Calculated properties

formula & space group & case & functional & VBM depth below vacuum [eV] & observed \\
\hline
tungsten disulfide & P6₃/mmc, #194 & nanosheet, 3 layers thick & DFT (LDA) & 5.3 & WS2 (R3m): ionisation energy = 5.74 eV (film, 1 layer) \\
Li4OI2 & I4/mmm & sheet, 2 layers & PBEsol+D3(BJ) & 6.0 & - \\
H₂P₂ZrO₆ & P-3m1, #164 & nanosheet, 1-layer & HSE06@PBE & 7.9 & - \\
(110) aluminum antimonide surface & F-43m, #216 & slab thickness = 17.4 Å & PBE+D4 & 4.9 & ionisation energy = 5.22 eV (single crystal, (110) face, 2e+17 carriers per cm³, 300 K, p-type, photoemission threshold) \\